Calculated properties

K$_{2}$GaNp$_{3}$O$_{12}$ (potassium gallium neptunium oxide) in P-1, #2
functional: r²SCAN+U
volume: 17.3 Å³/atom

EuRu$_{2}$Si$_{2}$ (europium ruthenium silicide) in I4/mmm, #139
functional: r2SCAN
volume: 17.4 Å³/atom

VCo5Ga2 in I4/mmm
functional: r2SCAN
volume: 11.7 Å³/atom

K2UMoO6(IO3)2 in P21/c
functional: r2SCAN
volume: 17.4 Å³/atom
experiment: volume 17.19 Å³/atom (193 K, diffraction)

α-platinum dibismuthide
functional: r²SCAN+rVV10
volume: 25.9 Å³/atom
experiment: PtBi2 (Pa-3): volume 25.09 Å³/atom (diffraction)

CaAl2Si2 in P63/mmc
functional: r2SCAN
volume: 21.1 Å³/atom
experiment: CaAl2Si2 (P-3m1): volume 21.11 Å³/atom (diffraction)

Pd$_{6}$Sb$_{2}$Se in P-62m, #189
functional: r2SCAN
volume: 17.0 Å³/atom

C6H10Cl2Cu2N2O2 in C2/c
functional: r²SCAN+rVV10
volume: 11.3 Å³/atom
experiment: volume 11.85 Å³/atom (100 K, diffraction)